{"formula": "PtNiGe2", "sg": "Pmc21", "xc": "DFT-PBE", "volume per atom [Å³/atom]": 15.3}
{"formula": "rutile GeO2", "case": "under biaxial strain of +0.8% in the (001) plane", "xc": "PET-OMat-S+D3(BJ) (machine-learned potential)", "volume per atom [Å³/atom]": 9.7, "expt.": "unstrained GeO2 (P42/mnm): volume = 9.22 Å³/atom (diffraction)"}
{"formula": "Ni3Ag3Sn2", "sg": "Pm", "xc": "PET-OMat-S (machine-learned potential)", "volume per atom [Å³/atom]": 17.8}
{"formula": "cubic GaN", "case": "under biaxial strain of +2% in the (001) plane", "xc": "GFN1-xTB (tight binding)", "volume per atom [Å³/atom]": 13.2, "expt.": "unstrained GaN (P63mc): volume = 11.52 Å³/atom (diffraction)"}
{"formula": "YZrPt4", "sg": "No. 216", "case": "at 5 GPa", "xc": "optB86b-vdW", "volume per atom [Å³/atom]": 17.6}
{"formula": "ordered Cd0.5Zn0.5MnTe2", "sg": "No. 160", "case": "uniaxial strain ∥ [11-20]: -0.8%", "xc": "SevenNet-l3i5 (machine-learned potential)", "volume per atom [Å³/atom]": 32.4}
{"formula": "PbGe", "sg": "No. 216", "xc": "PET-OMat-S (machine-learned potential)", "volume per atom [Å³/atom]": 33.5}
{"formula": "Ag3In4", "sg": "No. 139", "case": "under biaxial strain of +1.5% in the (001) plane", "xc": "DFT (LDA)", "volume per atom [Å³/atom]": 20.1}